scheelite-type LiBiF4(101) (14.3 Å film) was studied in SCAN+rVV10, where its calculated band gap equals 5.29 eV.

Mg3Pd(11-20) (P63/mmc) (9.2 Å film) was studied in r2SCAN, where its mean distance to the nearest neighbour equals 2.659 Å, its distance between the film's outermost nuclei equals 7.184 Å and its shortest distance between two atoms equals 2.534 Å.

Mn2ZnC (R-3m) was studied in PBEsol, where its elastic constant C12 equals 87.36 GPa, its elastic constant C13 equals 111.0 GPa, its elastic constant C33 equals 294.0 GPa, its elastic constant C44 equals 80.70 GPa, its largest spin moment on one atom equals 1.837 μB and its Poisson's ratio (Hill average) equals 0.286.

V3W(110) (Fm-3m) (4.3 Å film) was studied in HISS (remark: doubtful: it includes the strain energy of another functional's geometry), where its surface energy equals 3.15 J/m².

Ag3Al7 (C2/m) was studied in PET-OMAD-S (machine-learned potential), where its lowest optical phonon at the zone centre (negative if imaginary) equals 38.58 cm⁻¹.

Within PET-OMat-S (machine-learned potential), CaCo2Sn2(100) (I4/mmm) (6.3 Å film) is found to have a surface energy of 1.04 J/m².

Within MACE-MPA-0 (machine-learned potential), Ba3Ag2Sn2(010) (C2/m) (7.4 Å film) is found to have a surface energy of 0.52 J/m².

BaAg2Sn2 (Fmmm) was studied in AM05, where its volume equals 26.3 Å³ per atom. In experiments on BaAg2Sn2 (I4/mmm), the volume is 26.26 Å³/atom (diffraction).

Within r2SCAN, Hf2O(010) (Pnnm) (8.5 Å film) is found to have a mean distance to the nearest neighbour of 2.224 Å, a distance between the film's outermost nuclei of 7.174 Å and a shortest distance between two atoms of 2.173 Å.

Within r2SCAN, a neutral tantalum vacancy (VTa) in Ta2Mn3Ge (P63/mmc) (36-atom cell, from the pure elements) is found to have a defect formation energy of 4.14 eV.

Within r2SCAN, KTl2Br3 (Immm) (remark: doubtful) is found to have a mean electron mass of 0.49 electron masses.

Within rev-vdW-DF2, CsRbSr2Cl6 (Cmmm) (remark: doubtful: the cell and its end members may not have kept one structure) is found to have an energy of mixing from CsSrCl3 and RbSrCl3 in the P4/mbm structure of 1.637 meV/atom.

Within PBEsol, TiNb2Si2 (P4/mbm) is found to have a bulk modulus of 193 GPa.

Within HSE06, a neutral C vacancy in VW3CN3 (P3m1) (32-atom cell, from the pure elements) (remark: doubtful: it includes the strain energy of another functional's geometry) is found to have a defect formation energy of 2.06 eV.

A substitutional silver dopant (AgIr) in fcc iridium (Fm-3m) (3.7% Ag) was studied in MS-B86bl, where its density of states within about 0.4 eV of the Fermi level equals 0.939 states/eV per atom.

Within r2SCAN, Co3PdNi2 (P-6m2) is found to have an energy of formation of 0.07 eV per atom.

Within HSE06, BeCu2GeSe4 (Amm2) is found to have a density of states within about 0.4 eV of the Fermi level of 0.092 states/eV per atom.

Co2NiGa3(110) (P4/mmm) (5.9 Å film) was studied in r2SCAN, where its density of states within about 0.2 eV of the Fermi level equals 0.805 states/eV per atom.

InGaN2 (Pmc21) was studied in HSE12, where its calculated smallest direct gap equals 2.012 eV. When In0.5Ga0.5N (alloy, wurtzite, P63mc) is measured, the band gap is 1.75 eV (film, 295 K, optical absorption).

Ti2Ru3Sb2 (R3m) was studied in r2SCAN, where its calculated band gap equals 0.55 eV.

Within r2SCAN, hydrogen incorporated on the nitrogen sublattice (HN) (site 4 of 4) in Hf3Ti4N7 (R-3m) (4.76% H) is found to have a lattice constant a of 3.091 Å, a lattice constant c of 52.83 Å, a mean distance from the doped site to its 6 nearest neighbours of 2.250 Å and a change in volume per atom of -0.259 %.

Within HSE06, SrAu4ZnIn(100) (I-4m2) (3.5 Å film) (remark: doubtful: it includes the strain energy of another functional's geometry) is found to have a surface energy of 0.88 J/m².

Bismuth incorporated on the magnesium sublattice (BiMg) in MgC2 (magnesium dicarbide) (P42/mnm) (1 in 16) was studied in HSE06, where its calculated widest gap near the Fermi level equals 2.621 eV and its calculated gap between filled and empty levels equals 0.000 eV.

Within M06-SX, niobium incorporated on the cadmium sublattice (NbCd) in cubic cadmium(II) telluride (6.25% Nb) (remark: doubtful: the k-mesh, or the interpolation on it, may be too coarse) is found to have a calculated widest gap near the Fermi level of 1.183 eV, a net spin moment of the cell of 3 μB and a largest spin moment on one atom of 1.590 μB. Experimentally, undoped CdTe (zinc blende, F-43m) has a band gap of 1.5 eV.

Within MACE-MPA-0 (machine-learned potential), WTeO6 (R-3) is found to have a volume of 12.6 Å³ per atom.

Within r2SCAN+SOC, Sc5Bi4Se(110) (I4/mmm) (11.7 Å film) is found to have a work function of 3.85 eV.

Mg2AgInSe4(010) (Cm) (10.6 Å film) was studied in BLYP, where its calculated band gap equals 1.02 eV.

Bromine incorporated on the selenium sublattice (BrSe) (site 4 of 4) in Pt5SSe4Te5 (P3m1) (1 in 12) was studied in HSE06+D3(BJ), where its substitution energy equals 0.63 eV.

Within r2SCAN, the neutral iodine self-interstitial (I_i) in Tl3In2I5 (C2/m) (30-atom cell, from the pure elements) is found to have a defect formation energy of 0.41 eV.

KLaHf2O6 (C2/m) was studied in PBEsol, where its energy of formation equals -3.23 eV per atom.

A (010) slab of Ba3Cu2O5 (about 8 Å thick (on the ordered crystal's own axes)) was studied in r2SCAN, where its calculated band gap equals 0.00 eV.

Within r2SCAN, Ca2Pt7GaSi3 (I-4m2) is found to have a density of states within about 0.4 eV of the Fermi level of 0.263 states/eV per atom.